## CoNb6Pt [Pm-3, No. 200]
GGA-PBEsol results
cell volume per atom: 16.4 Å3/atom

## Ga8HfMn3 [P3m1, No. 156]
MS1 results
remark: doubtful: it includes the strain energy of another functional's geometry
formation energy per atom: -0.04 eV/atom

## cubic perovskite F3NiTl
TM results
remark: not the ground state
cell volume per atom: 13.5 Å3/atom

## F6MgSn [R-3, No. 148]
SevenNet-0 (machine-learned potential) results
modulus of rigidity (Hill average): 25.32 GPa
VRH Young's modulus: 51.80 GPa
single-crystal elastic constant C11: 45.86 GPa
single-crystal elastic constant C12: -15.90 GPa
single-crystal elastic constant C13: 15.73 GPa
single-crystal elastic constant C33: 68.07 GPa

## Al2Co3Pt [Cm, No. 8]
r²SCAN results
remark: doubtful
cell volume per atom: 12.7 Å3/atom

## Fe3Al [Fm-3m], +1.5% uniaxial strain along [110]
HSE results
DOS near E_F (about ±0.2 eV): 0.343 states/eV per atom
near-E_F spin polarization: -29.89 %
largest atomic spin magnetic moment: 2.891 Bohr magnetons
measured: unstrained Fe3Al (D03, Fm-3m): ordered moment = 2.14 μB (for Fe, the other Fe site, not Fe1)

## PSb2Sc4Te [P4/mmm, No. 123]
HSE results
remark: without LO-TO splitting
highest optical phonon frequency at Γ: 255 cm^-1

## C10H6F6N2O2 [P-1, No. 2], pressure: 6 GPa
r2SCAN+D3(BJ) results
lattice parameter along the a axis: 4.926 angstrom
unit cell dimension b: 4.579 angstrom
unit cell dimension c: 9.308 angstrom
calculated density: 2.377 g/cm^3
average nearest-neighbor distance ⟨d_NN⟩: 1.192 angstrom
shortest C nearest-neighbour distance: 1.071 angstrom
measured: C10H6F6N2O2 (P-1): a = 5.09, b = 5.416, c = 10.141 Å (single crystal, 294 K, single-crystal diffraction, on the paper's own axes)

## Co4Ti5W [P4/mmm, No. 123]
PET-OMat-S (machine-learned potential) results
lowest q = 0 optical phonon frequency ν_opt (minus sign if imaginary): 57.87 cm^-1

## As3N3Nb4Ta2 [Cm, No. 8]
r²SCAN results
DOS near E_F (about ±0.4 eV): 0.224 states/eV per atom

## BeO [Fm-3m, No. 225]
r²SCAN results
VRH Poisson's ratio: 0.252
measured: BeO (P63mc): Poisson's ratio = 0.26 (ceramic)

## CaIn2Ir2 [I4/mmm, No. 139], under uniaxial strain of +1% in the [001] direction
r²SCAN results
average lateral strain: -0.462 %

## Zr3Ni4 [I4/mmm]
r²SCAN results
DOS near E_F (about ±0.2 eV): 0.841 states/eV per atom

## Co5IrSc6 [Cmmm, No. 65], under uniaxial strain of +4.5% in the [001] direction
GGA-PBEsol results
theoretical E_g: 0.00 eV

## phenanthrene (C14H10), pressure: 1 GPa
r2SCAN+D3(BJ) results
lowest q = 0 optical phonon frequency ν_opt (minus sign if imaginary): 34.94 cm^-1

## HfO4V [I-4m2, No. 119], with the lattice vectors of HfSnO4
DFT-LDA results
theoretical E_g: 0.00 eV

## CrHf2MoN2 [Amm2, No. 38]
AM05 results
remark: doubtful
net magnetization: 0.28 μ_B/atom

## FeGa2HfMn [I-4m2, No. 119]
GGA-PBEsol results
cell volume per atom: 14.7 Å3/atom

## C7H4Cl2O [P21], +3% biaxial strain in the (001) plane, other dimensions held
r2SCAN+D4 results
theoretical E_g: 3.07 eV

## CsBiSe2 [R3m]
evGW0@PBEsol results
theoretical E_g: 1.72 eV

## Ag3PSe4 [Pmn21], +3% biaxial strain in the (001) plane
r²SCAN results
remark: doubtful
reciprocal of the direction-averaged inverse hole effective mass: 1.008 m_0

## Pd13Ti3 [P-6m2, No. 187]
EAM (force field) results
cell volume per atom: 15.5 Å3/atom

## FeLa2LiO6 [R-3, No. 148], under uniaxial strain of -1.5% in the [0001] direction
LDA+U results
remark: not the ground state
net magnetization: 0.30 μ_B/atom

## AlKTe2 [P42/m, No. 84]
SCAN+rVV10 results
formation energy per atom: -0.79 eV/atom

## AgTa [P4/nmm, No. 129], with the lattice vectors of TaPd
HSEsol results
theoretical E_g: 0.00 eV

## S2Se4TaTe2V3 [P3m1, No. 156]
r2SCAN+D3(BJ) results
net magnetization: 0.31 μ_B/atom

## AuH6NaRb2 [I4/mmm, No. 139]
PET-MAD-S 1.6 (machine-learned potential) results
remark: without LO-TO splitting
highest optical phonon frequency at Γ: 2189 cm^-1

## Se2Ti [R-3m, No. 166], biaxially strained by +1.6% in the (0001) plane
r2SCAN+D3(BJ) results
remark: doubtful: the average over energy may be far from the value at the Fermi level itself, and can even change the other way
DOS near E_F (about ±0.2 eV): 0.181 states/eV per atom

## GaN2Sc3 [P63/mmc, No. 194]
r²SCAN results
calculated density: 4.490 g/cm^3
average nearest-neighbor distance ⟨d_NN⟩: 2.339 angstrom
lattice parameter along the a axis: 3.213 angstrom
unit cell dimension c: 19.24 angstrom
average Ga-site bond length (12 nearest neighbors): 3.081 angstrom

## Co2Ni2RuSi10 [R3m, No. 160]
SevenNet-l3i5 (machine-learned potential) results
cell volume per atom: 13.4 Å3/atom

## AgNa2S6Tl3 [C2/m, No. 12], biaxially strained by +0.75% in the (001) plane
HSE results
lattice parameter along the a axis: 6.863 angstrom
unit cell dimension b: 11.66 angstrom
unit cell dimension c: 6.937 angstrom
calculated density: 6.053 g/cm^3
average nearest-neighbor distance ⟨d_NN⟩: 2.696 angstrom
shortest Na nearest-neighbour distance: 2.841 angstrom

## Al4MgSe8Zn [R3m, No. 160]
HSE results
formation energy per atom: -0.96 eV/atom